DFT results

[r2SCAN] GaAlSb2 (P-4m2), neutral V(Ga) defect (site 2 of 2), 48-atom cell: computed widest DOS gap near the Fermi level E_F = 0.755 eV, computed electronic gap between occupied and empty levels = 0.000 eV
[MS0] MgZnO2 (C222), Al(Zn) defect (site 2 of 2), 1 in 12: computed widest DOS gap near the Fermi level E_F = 2.341 eV, computed electronic gap between occupied and empty levels = 0.000 eV [measured: MgZnO2 (alloy, P63mc): band gap = 4.5 eV (film)]
[r2SCAN] tetragonal magnesium fluoride, O(F) defect, 3.12% O (remark: doubtful): computed widest DOS gap near the Fermi level E_F = 4.517 eV [measured: undoped MgF2 (P42/mnm): band gap = 12.4 eV (reflectance)]
[B3LYP] HfAsO4F (C2/m): computed widest DOS gap near the Fermi level E_F = 7.065 eV, computed electronic gap between occupied and empty levels = 7.065 eV